{"formula": "Ru3Al4", "sg": "Cm", "xc": "DFT (PBE)", "atomic volume [Å³/atom]": 15.0}
{"formula": "ordered PbS0.5Se0.5", "sg": "C2/m", "xc": "DFT (PBE)", "remark": "doubtful: the gap is so narrow that the bands may be inverted", "CBM effective mass [mₑ]": 0.11}
{"formula": "FeYAsS", "sg": "P4/nmm", "case": "no spin", "xc": "WC", "electronic DOS in a window of about ±0.4 eV centered on the Fermi energy [states/eV per atom]": 0.583}
{"formula": "LaSi2 (lanthanum disilicide)", "sg": "I4/mmm", "xc": "DFT (PBEsol)", "electronic DOS in a window of about ±0.2 eV centered on the Fermi energy [states/eV per atom]": 0.486, "average electron speed at the Fermi level [10⁵ m/s]": 6.451, "ħω_p (directional average) [eV]": 5.074, "intraband plasma energy for polarisation parallel to the basal plane [eV]": 4.953, "unscreened plasma frequency along c [eV]": 5.306, "directionally averaged resistivity–mean free path product [10⁻¹⁶ Ω m²]": 14.92}
{"formula": "ordered In0.5GaAl0.5O3", "sg": "Cm", "case": "+1% (001) biaxial strain", "xc": "HSE06@PBE", "calculated electronic band gap [eV]": 3.99}
{"formula": "NaCr3O2F6", "sg": "P21/c", "xc": "PBE+U", "maximum spin magnetic moment on a single atom [Bohr magnetons]": 2.930}
{"formula": "InAlO3", "sg": "R3c", "case": "+1.5% biaxial strain in the (0001) plane", "xc": "SevenNet-0 (machine-learned potential)", "softest optical mode frequency at q = 0 (negative if unstable) [cm⁻¹]": 133.6}
{"formula": "Al3B3N5Sb", "sg": "Amm2", "xc": "rev-vdW-DF2", "formation enthalpy [eV per atom]": -0.41}
{"formula": "orthorhombic tridymite (silicon(IV) oxide)", "sg": "C2221", "case": "uniaxially strained by -1% along [100]", "xc": "non-SCC DFTB (tight binding)", "E_strain [meV atom⁻¹]": 0.196, "applied uniaxial stress (σ > 0 for tension) [GPa]": -0.445}
{"formula": "Ba3P", "sg": "P63/mcm", "xc": "DFT (PBEsol)", "atomic volume [Å³/atom]": 54.0}
{"formula": "TaSiC2", "sg": "P63mc", "xc": "PET-OMAD-S (machine-learned potential)", "remark": "without LO-TO splitting", "highest optical phonon frequency at Γ [cm⁻¹]": 744}
{"formula": "2H-carborundum", "sg": "P63mc", "xc": "PET-MAD-S 1.6 (machine-learned potential)", "relative total energy (R3m phase taken as zero) [meV atom⁻¹]": 10.47}
{"formula": "ordered Hf0.5Zr0.5C", "sg": "R-3m", "case": "-1% (0001) biaxial strain", "xc": "PET-MAD-S 1.6 (machine-learned potential)", "atomic volume [Å³/atom]": 12.6}
{"formula": "NiWO4", "sg": "P2/c", "xc": "DFT (PBEsol)", "lattice parameter along the a axis [Å]": 4.532, "cell parameter along the b axis [Å]": 5.625, "lattice constant c [Å]": 4.907, "ρ [g cm⁻³]": 8.137, "mean distance to the closest neighbouring atom [Å]": 1.885, "conventional-cell β [degrees]": 90.05, "experimental value": "a = 4.6, b = 5.666, c = 4.912 Å (powder X-ray diffraction, on the paper's own axes)"}
{"formula": "BiSbSe3", "sg": "Pnma", "case": "uniaxially strained by -1% along [010]", "xc": "HSE06@PBE", "calculated E_g^dir [eV]": 1.252}
{"formula": "Al3PAs2", "sg": "P3m1", "case": "+1.5% (11-20) biaxial strain", "xc": "PET-MAD-S 1.6 (machine-learned potential)", "E_strain [meV atom⁻¹]": 4.791, "average in-plane normal stress (+ tensile, − compressive) [GPa]": 2.252}
{"formula": "TiSiC2", "sg": "R3m", "case": "-1% biaxial strain in the (0001) plane", "xc": "r2SCAN meta-GGA", "softest optical mode frequency at q = 0 (negative if unstable) [cm⁻¹]": 175.4, "average electronic part of the relative permittivity": 11.67, "mean long-wavelength refractive index": 3.417}
{"formula": "WMo2N3", "sg": "P63/mmc", "xc": "r2SCAN meta-GGA", "atomic volume [Å³/atom]": 10.0}
{"formula": "ordered Sn0.5Si0.5O2", "sg": "P-6m2", "xc": "rigid-ion Morse (force field)", "atomic volume [Å³/atom]": 22.5}
{"formula": "Zr3N2O3", "sg": "Cmc21", "case": "-0.75% (001) biaxial strain", "xc": "DFT (PBE)", "atomic volume [Å³/atom]": 14.4}
{"formula": "YScN2", "sg": "P4/mmm", "xc": "DFT (PBEsol)", "softest optical mode frequency at q = 0 (negative if unstable) [cm⁻¹]": -140.6}
{"formula": "HfNi2Si2", "sg": "I4/mmm", "case": "-1.6% (001) biaxial strain", "xc": "DFT (PBE)", "perpendicular strain ε_⊥ along the (001) normal [%]": 1.692}
{"formula": "CsCl-type MnNi", "case": "-1.2% (110) biaxial strain", "xc": "DFT (PBEsol)", "remark": "not the ground state", "electronic DOS in a window of about ±0.4 eV centered on the Fermi energy [states/eV per atom]": 0.845, "maximum spin magnetic moment on a single atom [Bohr magnetons]": 3.255}
{"formula": "MnCo6Pt", "sg": "P4/mmm", "xc": "DFT (PBE)", "remark": "doubtful", "magnetic moment per atom [μ_B/atom]": 0.70}
{"formula": "La2Ag3Pd3Al4", "sg": "Amm2", "case": "-2.4% biaxial strain in the (100) plane", "xc": "PET-MAD-S 1.6 (machine-learned potential)", "atomic volume [Å³/atom]": 18.6}
{"formula": "WTi3Se5TeS2", "sg": "P3m1", "case": "strained +3% in shear between [1-100] and [0001]", "xc": "vdW-DF", "remark": "doubtful: it includes the strain energy of another functional's geometry", "E_strain [meV atom⁻¹]": 0.530}
{"formula": "LiAg2Al", "sg": "P4/mmm", "xc": "r2SCAN meta-GGA", "atomic volume [Å³/atom]": 15.6, "experimental value": "LiAg2Al (Fm-3m): volume = 15.74 Å³/atom (diffraction)"}
{"formula": "Ge2VBiS5", "sg": "P3m1", "case": "at 6 gigapascals", "xc": "r²SCAN+rVV10", "maximum spin magnetic moment on a single atom [Bohr magnetons]": 1.902}
{"formula": "CrCoAs", "sg": "P-62m", "xc": "SevenNet-0 (machine-learned potential)", "remark": "not the ground state", "atomic volume [Å³/atom]": 13.0}
{"formula": "ilmenite-type MgSnO3", "sg": "R-3", "xc": "DFT (PBE)", "formation enthalpy [eV per atom]": -2.06}
{"formula": "cubic potassium metaniobate", "case": "constrained to the AgNbO3 lattice", "xc": "LAK", "remark": "without LO-TO splitting", "highest optical phonon frequency at Γ [cm⁻¹]": 493, "experimental value": "unstrained KNbO3 (cubic, Pm-3m): highest zone-centre phonon = 815 cm⁻¹ (1180 K, LO3 mode, IR reflectance)"}
{"formula": "Hg2PI", "sg": "R3m", "xc": "DFT (PBE)", "atomic volume [Å³/atom]": 34.1}